{"formula": "PbGe₃Si₈", "sg": "P3m1", "xc": "r2SCAN", "DOS within ~0.4 eV of E_F [states/eV per atom]": 0.090}
{"formula": "Hf₂ZrNbN₄", "sg": "Pmmm", "xc": "MACE-MPA-0 (machine-learned potential)", "lowest optical-branch frequency at the BZ center (negative for an imaginary mode) [cm^-1]": 23.88}
{"formula": "Ir₂Ni", "sg": "P3̄m1", "xc": "PBEsol+DMFT", "maximum dynamically screened moment of a d shell in the paramagnetic state [μB]": 0.162, "largest instantaneous d-electron local moment [μB]": 1.050, "quasiparticle mass enhancement 1/Z": 1.289}
{"formula": "PbZn4SeTe4", "sg": "I4/mmm", "xc": "HSE06", "DOS within ~0.2 eV of E_F [states/eV per atom]": 0.311}
{"formula": "TaW₄Mo", "sg": "Cmm2", "xc": "r2SCAN", "formation enthalpy [eV per atom]": -0.05}
{"formula": "Li₂TlSbO₄", "sg": "I4̄2m", "xc": "r2SCAN+D4", "electron band mass [m0]": 0.99}
{"formula": "CaIn₂O₄", "sg": "Fd3̄m", "case": "-2.4% biaxial strain in the (001) plane", "xc": "HSE06", "density [g/cc]": 5.661, "average nearest-neighbor distance [Å]": 2.179, "minimum first-shell coordination distance d_min of Ca [Å]": 2.222, "maximum distance from Ca to its first-shell neighbors [Å]": 2.222, "out-of-plane strain ε_⊥ for the (001) orientation [%]": 3.256}
{"formula": "SrMgPO₄F", "sg": "C2/c", "xc": "LDA", "remark": "doubtful: it includes the strain energy of another functional's geometry", "formation enthalpy [eV per atom]": -3.33}
{"formula": "HfPtSi", "sg": "Pnma", "xc": "PBEsol", "VRH shear modulus G [GPa]": 111.5, "E_Hill [GPa]": 284.1, "Voigt-Reuss-Hill Poisson ratio ν_VRH": 0.274, "polycrystalline longitudinal sound velocity [km/s]": 5.038, "polycrystalline transverse sound velocity [km/s]": 2.810, "Debye temperature (elastic) [K]": 371.6}
{"formula": "A15 Nb₃Rh", "xc": "HSE03+SOC", "calculated band gap [eV]": 0.00, "experiment": "band gap = 0 eV (A15, a metal, no gap)"}
{"formula": "FeGaSi", "sg": "F-43m", "xc": "PET-OMat-S (machine-learned potential)", "remark": "without LO-TO splitting", "highest Γ-point phonon frequency [cm^-1]": 285}
{"formula": "Zn3TeS2", "sg": "I212121", "case": "+3% biaxial strain in the (001) plane", "xc": "MACE-MPA-0 (machine-learned potential)", "volume per atom [Å³ per atom]": 21.7}
{"formula": "ordered Ga₀.₇₅Al₀.₂₅N", "sg": "P3m1", "case": "-2.4% biaxial strain in the (0001) plane", "xc": "vdW-DF3-opt2", "energy difference ΔE with respect to the unstrained lattice [meV per atom]": 18.45, "mean in-plane stress (negative in compression) [GPa]": -11.18}
{"formula": "MgYZnGe₂", "sg": "P3m1", "xc": "HSE06", "remark": "without LO-TO splitting", "highest Γ-point phonon frequency [cm^-1]": 273}
{"formula": "TiPdNiGa", "sg": "F4̄3m", "xc": "MACE-MPA-0 (machine-learned potential)", "volume per atom [Å³ per atom]": 14.1}
{"formula": "chalcopyrite AgInS₂", "sg": "I4̄2d", "case": "+2% uniaxial strain along [100]", "xc": "HISS", "lowest optical-branch frequency at the BZ center (negative for an imaginary mode) [cm^-1]": 41.80}
{"formula": "MgAg₃", "sg": "P6₃/mmc", "xc": "PBEsol+SOC", "DOS within ~0.2 eV of E_F [states/eV per atom]": 0.269}
{"formula": "GeS₂", "sg": "Cmc2₁", "xc": "BEEF-vdW", "calculated band gap [eV]": 0.71, "experiment": "GeS2 (amorphous): optical gap = 3.2 eV (298 K, approximate)"}
{"formula": "CdHg₃Tl₄Cl₄", "sg": "I4̄2m", "xc": "r2SCAN", "formation enthalpy [eV per atom]": -0.73}
{"formula": "HfS₂", "sg": "R3̄m", "xc": "N12-SX", "calculated band gap [eV]": 1.84, "experiment": "HfS2 (1T octahedral layered, P-3m1): band gap = 1.96 eV"}
{"formula": "Pr2Zr2O5S2", "sg": "I4/mmm", "xc": "MS0", "magnetization M [μ_B/atom]": 0.36}
{"formula": "NiSnO₂", "sg": "P6₃/mmc", "xc": "LDA", "remark": "not the ground state", "magnetization M [μ_B/atom]": 0.25}
{"formula": "Ti₄AgSiN₂", "sg": "P6̄m2", "xc": "PBEsol", "volume per atom [Å³ per atom]": 12.6}
{"formula": "Cs₂SiCl₆", "sg": "Fm3̄m", "xc": "B3PW91", "calculated band gap [eV]": 5.18}